Q: What does r2SCAN give for H4LaLu (space group P4/mmm) (1 + 1 superlattice)?
A: The mean atomic volume is 13 Å3/atom.

Q: What does PBEsol give for CsTlCaBrI3 (space group Imm2)?
A: The mean atomic volume is 43 Å3/atom.

Task: estimate the LDA result for TaWNb2P4 (space group Fmm2).
Answer: mean atomic volume 15 Å3/atom

Task: estimate the HISS result for CaCu2Pb2Sc (space group P-3m1) (+1.5% biaxial strain in the (0001) plane).
Answer: mean atomic volume 23 Å3/atom

Task: estimate the r2SCAN result for Cd5MgSe3Te3 (space group P3m1).
Answer: mean atomic volume 32 Å3/atom

Q: What does HSE06 give for RhSn2 (space group Fm-3m)?
A: The mean atomic volume is 21 Å3/atom.
When RhSn2 (I4/mcm) is measured, the volume is 19.25 Å³/atom (diffraction).

Task: estimate the PBEsol result for In3AlAs3Sb (space group Pmm2) (at 1 GPa).
Answer: mean atomic volume 28 Å3/atom

Task: estimate the PBEsol result for MgSnTe2 (space group R-3m) (at 1.5 GPa).
Answer: mean atomic volume 28 Å3/atom

Task: estimate the rMS-RPBEl result for F6InNaSr (space group P312) (at 5 GPa).
Answer: mean atomic volume 16 Å3/atom

Q: What does HSE06 give for RbAgAlF6 (space group C2)?
A: The mean atomic volume is 17 Å3/atom.

Task: estimate the r2SCAN+D3(BJ) result for chalcopyrite CdSnAs2 (space group I-42d) (+1% uniaxial strain along [110]).
Answer: mean atomic volume 28 Å3/atom

Q: What does MS0 give for calcite calcium carbonate (at 8 GPa)?
A: The mean atomic volume is 11 Å3/atom.
Measurements on CaCO3 (R-3c) at ambient pressure find a volume of 12.24 Å³/atom (diffraction).

Q: What does PBEsol give for HfIn2MgO6 (space group R3)?
A: The mean atomic volume is 12 Å3/atom.

Q: What does PBEsol give for PdTiZr (space group P4/mmm)?
A: The mean atomic volume is 18 Å3/atom.

Task: estimate the HSE06 result for Ge2MgRh2Sr (space group P-3m1).
Answer: mean atomic volume 19 Å3/atom

Task: estimate the r2SCAN result for WRu3 (space group Pmmn).
Answer: mean atomic volume 14 Å3/atom

Q: What does MS0 give for C4Ge2HfTi (space group P3m1)?
A: The mean atomic volume is 13 Å3/atom.

Task: estimate the LAK result for Ta2W2Cu (space group I4/mmm).
Answer: mean atomic volume 16 Å3/atom

Q: What does r2SCAN give for In2Lu5Ru4Y (space group I4/mmm)?
A: The mean atomic volume is 21 Å3/atom.

Q: What does r2SCAN give for O2Ti3VZr2 (space group Imm2) (-3.6% uniaxial strain along [010])?
A: The mean atomic volume is 14 Å3/atom.

Task: estimate the r2SCAN result for Cd3Mg2Te5 (space group I-4m2).
Answer: mean atomic volume 35 Å3/atom

Task: estimate the optB88-vdW result for B2BrI5 (space group Pm) (at 2 GPa).
Answer: mean atomic volume 31 Å3/atom

Task: estimate the r2SCAN result for LaNi4Zn2 (space group I4/mmm).
Answer: mean atomic volume 14 Å3/atom

Q: What does HSE06 give for F6Li2MoNa (space group R-3)?
A: The mean atomic volume is 12 Å3/atom.

Task: estimate the PBEsol result for MgScPt (space group P21/m).
Answer: mean atomic volume 18 Å3/atom

Task: estimate the HISS result for GaNb (space group Cmcm).
Answer: mean atomic volume 16 Å3/atom

Q: What does SG4 give for MoRu3Ge2 (space group P4/mmm)?
A: The mean atomic volume is 14 Å3/atom.

Task: estimate the r2SCAN result for ScZr2Al (space group I-4m2).
Answer: mean atomic volume 21 Å3/atom

Q: What does HSE06 give for Cs3LiMoWO8 (space group P3m1)?
A: The mean atomic volume is 21 Å3/atom.

Q: What does PBEsol give for AlAsTe2 (space group R3m)?
A: The mean atomic volume is 25 Å3/atom.

Task: estimate the r2SCAN result for Tl2HgSiSe4 (space group I-42m).
Answer: mean atomic volume 28 Å3/atom

Q: What does PBEsol give for Ge4STe3 (space group C2/m)?
A: The mean atomic volume is 24 Å3/atom.